First-principles data

monoclinic C₄H₁₂Al₂B₁₂Cl₁₂ (P2₁/c, #14), under 2 GPa | HSE06+D3 | lattice constant a 8.598 Å | b 9.946 Å | unit-cell parameter c 13.43 Å | density 1.947 g/cm3 | mean nearest-neighbour (NN) spacing 1.515 Å | distance from boron to the closest atom in its first coordination shell 1.738 Å; vs measured: C4H12Al2B12Cl12 (P21/c): a = 8.907, b = 10.447, c = 14.033 Å (single crystal, 100 K, single-crystal X-ray diffraction, on the paper's own axes)
cubic ordered Sc₀.₂₅Ga₀.₇₅N (P4̄3m, #215), at the lattice parameters of ScAl₃N₄ | HSE06+BSE | n(589 nm) with excitonic effects 2.438
tetragonal La₂Rh₄FeAs₃ (P4̄m2, #115) | r2SCAN+SOC | average DOS within approximately ±0.2 eV of the Fermi level 0.517 states/eV per atom | maximum site-projected spin moment 3.020 Bohr magnetons | maximum on-site orbital magnetic moment (absolute value) 0.055 Bohr magnetons
orthorhombic PbSiOSe₂ (P2₁2₁2₁, #19) | r2SCAN+rVV10 | cell volume per atom 24.5 Å^3/atom